{"compound": "rhombohedral Th5Pr3As8", "space_group": "R-3m", "system": "sulfur interstitial defect (S_i)", "method": "r2SCAN+rVV10", "remark": "4f moments left out", "V(host + one S atom) − V(host) [Å^3]": 22.8, "change in total magnetic moment of the cell on adding one S atom [μ_B]": 0.00}
{"compound": "Ba5Bi5O13", "space_group": "C2", "method": "HSE06 with spin-orbit coupling", "calculated band gap [eV]": 0.91}
{"compound": "rhombohedral ordered Hf0.5Ti0.5C", "space_group": "R-3m", "method": "r²SCAN", "crystal elongation from the Wulff construction": 1, "Wulff shape flatness": 1.005, "fraction of the Wulff shape covered by the predominant {hkl} family [%]": 100, "average surface energy of the equilibrium crystal shape [J m-2]": 1.77, "nanoparticle formation energy (size 5 nm) [eV atom⁻¹]": -0.800, "equilibrium crystal shape (ECS) sphericity Ψ": 0.81}
{"compound": "monoclinic OsSbTe", "space_group": "P2_1/c", "method": "r2SCANh", "calculated minimum direct band gap [eV]": 1.81, "calculated fundamental gap including spin–orbit effects [eV]": 1.42, "density ρ [g/cm^3]": 10.96, "formation energy with respect to competing phases [meV/atom]": -12, "experiment": "density 10.96 g/cm³ (arsenopyrite type, 298 K, X-ray density)"}
{"compound": "GdClF2", "space_group": "Cmcm", "method": "r2SCAN+U, at the ground state's structure", "estimated energy separation from the Ce³⁺ 5d state to the conduction band minimum [eV]": 0.48}
{"compound": "tetragonal SnMg2SiN4", "space_group": "I-42m", "method": "HSE", "atomic volume [Å³/atom]": 12.0}
{"compound": "orthorhombic AlAgTeSe", "space_group": "I2_12_12_1", "method": "DD-RSH-CAM with spin-orbit coupling", "calculated bandgap difference (lowest direct − fundamental, DD-RSH-CAM) [eV]": 0.00}
{"compound": "cubic InGe26Te27", "space_group": "Fm-3m", "system": "no spin", "method": "HSEsol", "formation energy per atom [eV atom⁻¹]": -0.05}
{"compound": "monoclinic Ta2MnZn2O8", "space_group": "C2/c", "method": "r²SCAN", "atomic volume [Å³/atom]": 11.5, "experiment": "volume 11.48 Å³/atom (diffraction)"}
{"compound": "orthorhombic CrZrSi (210) surface", "space_group": "Pnma", "system": "no spin", "method": "r²SCAN", "surface energy [J m-2]": 2.19}
{"compound": "orthorhombic barium metaniobate (011) surface", "space_group": "C222_1", "method": "r²SCAN", "surface energy [J m-2]": 0.95}
{"compound": "Th2C2S", "space_group": "C2/c", "method": "r²SCAN", "atomic volume [Å³/atom]": 19.1}
{"compound": "tetragonal Zn3Tb2Ca", "space_group": "P4/mmm", "method": "r2SCAN+rVV10", "remark": "4f moments left out", "net magnetization [μB per atom]": 0.00}
{"compound": "LiNbO3-type zinc metatitanate", "space_group": "R3c", "method": "HSE", "net magnetization [μB per atom]": 0.00}
{"compound": "monoclinic Ge3TcS8F48", "space_group": "C2/m", "method": "r2SCAN+rVV10", "shear modulus G [GPa]": 6, "modulus of elasticity [GPa]": 15}
{"compound": "monoclinic TcSn3Hg4Ag8Se16", "space_group": "Cm", "method": "HSE", "calculated band gap [eV]": 0.52}